When Na4RaP2 in R-3m (-3% uniaxial strain along [1-100], other dimensions held) is calculated with DFT (PBEsol) (remark: without LO-TO splitting), the maximum zone-center phonon frequency (no LO-TO splitting) is 261 cm⁻¹.

We ran PET-MAD-S 1.6 (machine-learned potential) on Zr2Ga intermetallic in I4/mcm (remark: without LO-TO splitting) and found that its maximum zone-center phonon frequency (no LO-TO splitting) is 219 cm⁻¹.

When Ta3W2Ru intermetallic in Cmm2 is calculated with MACE-MPA-0 (machine-learned potential) (remark: without LO-TO splitting), the maximum zone-center phonon frequency (no LO-TO splitting) is 177 cm⁻¹.

When A15 V3Au in Pm-3n is calculated with r2SCAN meta-GGA (remark: without LO-TO splitting), the maximum zone-center phonon frequency (no LO-TO splitting) is 240 cm⁻¹.

We ran SevenNet-0 (machine-learned potential) on Nb2CSb MAX phase (remark: without LO-TO splitting) and found that its maximum zone-center phonon frequency (no LO-TO splitting) is 498 cm⁻¹.

When La2Zn2AsSbO2 in P4mm (+2.4% biaxial strain in the (001) plane, other dimensions held) is calculated with r2SCAN meta-GGA (remark: without LO-TO splitting), the maximum zone-center phonon frequency (no LO-TO splitting) is 388 cm⁻¹.

We ran MACE-MPA-0 (machine-learned potential) on TaPd2 intermetallic in Cmcm (+0.8% biaxial strain in the (001) plane) (remark: doubtful; without LO-TO splitting) and found that its maximum zone-center phonon frequency (no LO-TO splitting) is 202 cm⁻¹.

When Nb3W2Mo intermetallic in P2/m (+2.25% uniaxial strain along [001]) is calculated with HSE06 hybrid DFT (remark: without LO-TO splitting), the maximum zone-center phonon frequency (no LO-TO splitting) is 246 cm⁻¹.

When 2H-tungsten telluride is calculated with vdW-DF-cx (remark: without LO-TO splitting), the maximum zone-center phonon frequency (no LO-TO splitting) is 248 cm⁻¹.

When the cadmium indium tin nitride CdIn2SnN4 in I-42m (on the lattice of CdIn2GeN4) is calculated with PET-OMat-S (machine-learned potential) (remark: without LO-TO splitting), the maximum zone-center phonon frequency (no LO-TO splitting) is 661 cm⁻¹.

We ran r2SCAN meta-GGA on Rh3CoGa2 intermetallic in P2/m (remark: without LO-TO splitting) and found that its maximum zone-center phonon frequency (no LO-TO splitting) is 249 cm⁻¹.

When LaMo2Sn2C in P4/mmm is calculated with r2SCAN meta-GGA (remark: without LO-TO splitting), the maximum zone-center phonon frequency (no LO-TO splitting) is 391 cm⁻¹.

When the lead cadmium tin telluride Pb2CdSnTe4 in R3m is calculated with r2SCAN meta-GGA (remark: without LO-TO splitting), the maximum zone-center phonon frequency (no LO-TO splitting) is 129 cm⁻¹.

We ran r2SCAN meta-GGA on Rb2InBi in Cmcm (on the lattice of Rb2AuBi) (remark: without LO-TO splitting) and found that its maximum zone-center phonon frequency (no LO-TO splitting) is 134 cm⁻¹.

When Nb2MoPt intermetallic in Fm-3m is calculated with DFT-LDA (remark: without LO-TO splitting), the maximum zone-center phonon frequency (no LO-TO splitting) is 206 cm⁻¹.

We ran DFT (PBEsol) on ordered Na2PtSTe0.5Se0.5 in Cm (remark: without LO-TO splitting) and found that its maximum zone-center phonon frequency (no LO-TO splitting) is 321 cm⁻¹.

We ran DFT (PBEsol) on Ta2CN in P3m1 (-3% biaxial strain in the (0001) plane, other dimensions held) (remark: without LO-TO splitting) and found that its maximum zone-center phonon frequency (no LO-TO splitting) is 765 cm⁻¹.

We ran r2SCAN meta-GGA on the rhodium cadmium antimonide Rh3Cd2Sb in P-3m1 (on the lattice of Rh3Zn2Sb) (remark: without LO-TO splitting) and found that its maximum zone-center phonon frequency (no LO-TO splitting) is 253 cm⁻¹.

We ran DFT (PBEsol) on Ba2Pt2Zn in R-3m (remark: without LO-TO splitting) and found that its maximum zone-center phonon frequency (no LO-TO splitting) is 195 cm⁻¹.

We ran PET-OMAD-S (machine-learned potential) on ordered Zr2In0.5Ga0.5 in I422 (remark: without LO-TO splitting) and found that its maximum zone-center phonon frequency (no LO-TO splitting) is 234 cm⁻¹.

We ran r2SCAN meta-GGA on Ru4Al3In9 in P1 (+2.4% biaxial strain in the (001) plane) (remark: without LO-TO splitting) and found that its maximum zone-center phonon frequency (no LO-TO splitting) is 329 cm⁻¹.

We ran PET-MAD-S 1.6+D3(BJ) (machine-learned potential) on Cs2SrPbCl6 in Fm-3m (remark: without LO-TO splitting) and found that its maximum zone-center phonon frequency (no LO-TO splitting) is 275 cm⁻¹.

When zinc blende boron phosphide in F-43m is calculated with r2SCAN meta-GGA (remark: without LO-TO splitting), the maximum zone-center phonon frequency (no LO-TO splitting) is 820 cm⁻¹. When BP (F-43m) is measured, the highest zone-centre phonon is 794 cm⁻¹ (zinc blende, 300 K, Raman scattering).

We ran PET-OMat-S (machine-learned potential) on the strontium molybdenum fluoride SrMoF6 in P312 (+0.8% biaxial strain in the (11-20) plane) (remark: without LO-TO splitting) and found that its maximum zone-center phonon frequency (no LO-TO splitting) is 582 cm⁻¹.

We ran vdW-DF-cx on SrMg2Sn2 in I4/mmm (remark: without LO-TO splitting) and found that its maximum zone-center phonon frequency (no LO-TO splitting) is 265 cm⁻¹.

We ran DFT (PBEsol) on the silver iridium sulfide AgIrS2 in R-3m (remark: without LO-TO splitting) and found that its maximum zone-center phonon frequency (no LO-TO splitting) is 423 cm⁻¹.

When MgCd4S2Te3 in R3m is calculated with MACE-MPA-0 (machine-learned potential) (remark: without LO-TO splitting), the maximum zone-center phonon frequency (no LO-TO splitting) is 319 cm⁻¹.

We ran DFT (PBEsol) on NbRh intermetallic in P4/mmm (remark: without LO-TO splitting) and found that its maximum zone-center phonon frequency (no LO-TO splitting) is 222 cm⁻¹.

When Bi2OS2 in Cmc21 is calculated with r2SCAN meta-GGA (remark: without LO-TO splitting), the maximum zone-center phonon frequency (no LO-TO splitting) is 465 cm⁻¹.

When ordered In0.8Al0.2P in Imm2 is calculated with DFT (PBEsol) (remark: without LO-TO splitting), the maximum zone-center phonon frequency (no LO-TO splitting) is 413 cm⁻¹.

When Ba3La in I4/mmm is calculated with DFT (PBEsol) (remark: without LO-TO splitting), the maximum zone-center phonon frequency (no LO-TO splitting) is 89 cm⁻¹.

We ran PET-OMat-S (machine-learned potential) on CsRb2Au3 intermetallic in P4/mmm (remark: without LO-TO splitting) and found that its maximum zone-center phonon frequency (no LO-TO splitting) is 87 cm⁻¹.